Computed values

WC run on orthorhombic In3Ga3PAs5 (No. 25), neutral arsenic vacancy (site 1 of 3), periodic cell with 24 atoms (remark: doubtful: the moment doesn't fit the electron count, so bands are partly filled on this k-mesh) finished: M_tot per cell = 0.636 μB, highest spin moment of any atom = 0.058 μB
optB88-vdW run on trigonal TaSnSe4 (No. 164), neutral tin self-interstitial, periodic cell with 24 atoms finished: average DOS within approximately ±0.4 eV of the Fermi level = 0.309 states/eV per atom
BLYP run on TiNbO4 (I-4m2), (100) surface, 5.9 Å film finished: workfunction = 3.23 eV
GGA-PBE run on rock-salt strontium sulphide (110) (No. 225), 4.2 Å slab finished: theoretical VBM–CBM gap = 2.66 eV; vs expt.: bulk SrS (Fm-3m): band gap = 4.1 eV
SevenNet-0 (machine-learned potential) run on monoclinic CdZn5Se5Te (No. 8), neutral zinc vacancy (site 3 of 5), 36-atom supercell, referenced to the pure elements finished: defect formation energy = 2.09 eV
LDA run on monoclinic Ga2Al2GeO8 (001) (No. 12), 7.6 Å slab finished: theoretical lowest direct bandgap = 1.194 eV
SevenNet-l3i5 (machine-learned potential) run on trigonal Ga2AlP2As (No. 156), neutral arsenic vacancy, 24-atom supercell, referenced to the pure elements finished: defect formation energy = 3.38 eV
PBE+D3(BJ) run on monoclinic WSSe (No. 8) finished: theoretical VBM–CBM gap = 0.79 eV; vs expt.: WSSe (P3m1): optical gap = 1.89 eV (film, 1 layer, 4 K, reflectance contrast and photoluminescence)
r²SCAN run on oP10-chromium tetraboride (010), 10.9 Å slab finished: workfunction = 5.97 eV
HSE run on hexagonal ordered Mg0.5Zn0.5Se (10-10) (No. 186), 3.6 Å slab finished: theoretical VBM–CBM gap = 3.50 eV
revTPSS run on CsAuBr3 perovskite (I4/mmm), (100) surface, 4.0 Å film (remark: doubtful: it includes the strain energy of another functional's geometry) finished: surface energy γ = 0.09 J/m^2
GGA-PBE run on tetragonal RbTlO (100) (No. 129), 12.7 Å slab finished: EA = 2.91 eV